First-principles data

Formula	Space group	System	Functional	Remark	Result	experiment
V4Fe2NiPtSn4	I-4	-	SCAN0	-	computed lowest direct bandgap 2.025 eV	-
tribasic sodium phosphate	I-42m	same cell size and shape as Ag3PO4	PBEsol	-	computed lowest direct bandgap 3.874 eV	-
Al3GaHf2	R-3m	-	r²SCAN+SOC	doubtful	density of states within about 0.2 eV of the Fermi energy 0.244 states/eV per atom	-
Pb4MgSSe4	I4/m	-	PBEsol	-	electron effective mass 0.19 m₀	-
rutile VO2	P42/mnm	-	rMGGAC	doubtful: the run may have ended in a false, metastable or unconverged electronic or spin state	density of states within about 0.2 eV of the Fermi energy 0.472 states/eV per atom	-
C24H16N2	P21/c	-	DD-r²SCANH	-	computed energy gap 3.21 eV	-
InV5C2	Immm	-	PET-OMat-S (machine-learned potential)	-	atomic volume 12.3 Å3/atom	-
RhAu5	C2/m	-	PET-OMat-S (machine-learned potential)	-	atomic volume 17.3 Å3/atom	-
Ge2Bi2Te5	P1	ordered, space group P1, 61% unlike pairs	optB88-vdW	doubtful: it includes the strain energy of another functional's geometry	energy difference ΔE with respect to the Cm ordered configuration -0.523 meV/atom	-
Co8MoNb2Ta	P3m1	at 2.5 GPa	HISS	doubtful: the cell isn't fully relaxed	atomic volume 13.2 Å3/atom	-
CoRh2Ta	Ama2	-	r2SCAN	-	bulk modulus B_0 279 GPa	-
Zn3Mg2S3Te2	R3m	-	r2SCAN	-	computed lowest direct bandgap 1.125 eV	-
Al11Cr4	P-1	at 12 GPa	PBEsol	doubtful: the cells may differ in a second way, such as a distortion that only some of them made, so their differences needn't come from the stated change	net magnetization 0.00 μB/atom	-
SiPd2	I4/mmm	-	SCAN+rVV10	doubtful	mean magnitude of the group velocity on the Fermi surface 8.393 10⁵ m/s	-
ε-Ag3Sn	Pmmn	+2% biaxial strain in the (100) plane	PBEsol	-	atomic volume 18.5 Å3/atom	unstrained Ag3Sn (Pmmn): volume 18.49 Å³/atom (diffraction)
SnIn2Ti5	I4/mmm	-	SevenNet-l3i5 (machine-learned potential)	-	formation enthalpy -0.26 eV atom⁻¹	-
C5H5NTe3	P-1	+1.2% equibiaxial strain in (001)	HSE06+D3(BJ)	-	computed lowest direct bandgap 1.017 eV	-
CuCoNb2	I4/mmm	ε_[110] = +1.5%, uniaxial	HSE06	-	computed energy gap 0.00 eV	-
PdLaO4	P-1	-	PBEsol+DMFT	-	highest long-lived on-site d-electron moment in the paramagnetic (PM) phase 0.738 Bohr magnetons; highest instantaneous on-site magnetic moment of the d electrons 1.196 Bohr magnetons	-
C7H4BrNO	P21	-	rVV10	-	computed energy gap 2.49 eV	-
BiAg3Se4	I-42m	+2.4% biaxial strain parallel to (001), zero out-of-plane strain	HSE06	-	computed energy gap 0.00 eV	-
Pt5IrWTa	Amm2	-	r²SCAN+rVV10	-	formation enthalpy -0.47 eV atom⁻¹	-
Ti2MoRh	P4/mmm	P4/mmm order with 67% unlike pairs	PBEsol	doubtful	density of states within about 0.4 eV of the Fermi energy 0.744 states/eV per atom; energy difference ΔE with respect to the Fm-3m ordered configuration -2.960 meV/atom	-
C6H4S4	P21/c	at 4.5 GPa	r²SCAN+D3(BJ)	-	maximum distance from C to its first-shell neighbors 1.346 Å; volume change -16.86 %	-
C3H6N8	P-1	at 1.5 GPa	SCAN+rVV10	-	computed energy gap 4.33 eV	-
HgCaGe	P63mc	-	PBEsol	-	formation enthalpy -0.56 eV atom⁻¹	-
MoSr2CdO5	Immm	-	r2SCAN	-	formation enthalpy -2.32 eV atom⁻¹	-
sodium bismuth disulfide	R-3m	-	HSE06@PBE	-	computed lowest direct bandgap 2.250 eV	NaBiS2 (alloy, Fm-3m): band gap 1.4 eV (nanostructure, optical absorption)
MgHfPtZn	P42/mmc	-	HSE06	-	density of states within about 0.2 eV of the Fermi energy 0.313 states/eV per atom	-
C4H8N10O8	P-1	+1.6% biaxial strain parallel to (010), zero out-of-plane strain	HSE06+D3(BJ)	-	computed energy gap 3.74 eV	-
BaSrYTaO6	I-4	-	HSE06	-	computed lowest direct bandgap 5.328 eV	-
SnV2	I4/mmm	-	r2SCAN	-	density of states within about 0.2 eV of the Fermi energy 0.639 states/eV per atom; mean magnitude of the group velocity on the Fermi surface 3.364 10⁵ m/s	-